We ran r2SCAN on a (112)-oriented CaCuO2 surface (space group P4/mmm) and found that its valence band maximum below the vacuum level is 4.76 eV.
We ran r2SCAN on a (100)-oriented Cr3Mo2O12 surface (space group Pbcn) and found that its valence band maximum below the vacuum level is 8.13 eV.
We ran r2SCAN+rVV10 on the (001) surface of K2PbSnBr2Cl4 (space group P21/m) and found that its valence band maximum below the vacuum level is 6.42 eV.
We ran r2SCAN+rVV10 on a (100)-oriented PtSbAs surface (space group P2_13) and found that its valence band maximum below the vacuum level is 5.02 eV.
We ran r2SCAN on a (100)-oriented Al2BN3 surface (space group Cmc2_1) and found that its valence band maximum below the vacuum level is 6.26 eV.
When a (111)-oriented surface of cuprite (Cu2O) is calculated with r2SCAN+U+rVV10, the valence band maximum below the vacuum level is 5.59 eV. Measurements on it find an ionisation energy of 5.62 eV (cuprite, simple cubic, (111) face, 300 K, photoemission with 6 eV laser light).
When a (010)-oriented BaCuO2 surface (space group Cmcm) is calculated with r2SCAN+U, the valence band maximum below the vacuum level is 3.04 eV.
We ran r2SCAN on a (111)-oriented CaB3N surface (space group P4/mbm) and found that its valence band maximum below the vacuum level is 3.10 eV.
We ran r2SCAN+rVV10 on a (110)-oriented chalcopyrite AgInS2 surface and found that its valence band maximum below the vacuum level is 6.10 eV.
When a (010)-oriented MgAlSbTe surface (space group Pmn2_1) is calculated with r2SCAN+rVV10, the valence band maximum below the vacuum level is 4.99 eV.
When a (01-15)-oriented Pd2Sc2Se3 surface (space group R-3m) is calculated with r2SCAN, the valence band maximum below the vacuum level is 4.15 eV.
We ran r2SCAN+rVV10 on a (10-10)-oriented 2H-AuAlO2 surface and found that its valence band maximum below the vacuum level is 4.77 eV.
When the (13-1) surface of Hf2TiO6 (space group P21/c) is calculated with r2SCAN, the valence band maximum below the vacuum level is 6.88 eV.
When a (100)-oriented surface of PaO(BO3) (space group P-1) is calculated with r2SCAN, the valence band maximum below the vacuum level is 7.42 eV.
We ran r2SCAN+rVV10 on a (10-14)-oriented RbRhS2 surface (space group R-3m) and found that its valence band maximum below the vacuum level is 3.68 eV.
When a (100)-oriented TaSbO5 surface (space group P2_1/c) is calculated with r2SCAN, the valence band maximum below the vacuum level is 7.45 eV.